First-principles data

formula	space group	case	theory	remark	result	experimental value
(101)-oriented tetragonal Zr3NbCu2 surface	P4/mmm, tetragonal	9.3 Å film	WC	-	work function 3.7 eV	-
tetragonal RuNi2Cu	P4/mmm, tetragonal	-	r²SCAN	-	volume 12 Å³/atom	-
(110)-oriented tetragonal HfPdNi surface	I4mm, tetragonal	11.6 Å film	mBEEF	-	work function 4.1 eV	-
monoclinic strontium mononitride (SrN)	C2/m, monoclinic	-	LDA	doubtful: it includes the strain energy of another functional's geometry	energy of formation -0.8 eV/atom	-
hexagonal zinc telluride (ZnTe)	P6422, hexagonal	-	HSE06	-	calculated widest gap near the Fermi level 1.341 eV; calculated gap between filled and empty levels 1.341 eV	ZnTe (zincblende, F-43m): band gap 2.28 eV (300 K)
D019 WIr3	-	tungsten-site tantalum (Ta(W)), 25% Ta	r²SCAN	-	density of states within about 0.4 eV of the Fermi level 0.499 states/eV per atom	-
rhombohedral Cd7Se2Te5	R3m, rhombohedral	neutral interstitial hydrogen atom (H(i)), 42-atom cell	HSE06	-	calculated widest gap near the Fermi level 0.696 eV; calculated gap between filled and empty levels 0.000 eV	Cd7Se2Te5 (alloy, F-43m): band gap 1.39 eV (film, 295 K, band-edge)
rhombohedral MnGeTe3	R-3, rhombohedral	freestanding sheet, 2 layers	rVV10	doubtful: this method may have relaxed the cell to another structure than the given one	cleavage energy 0.3 J/m2	-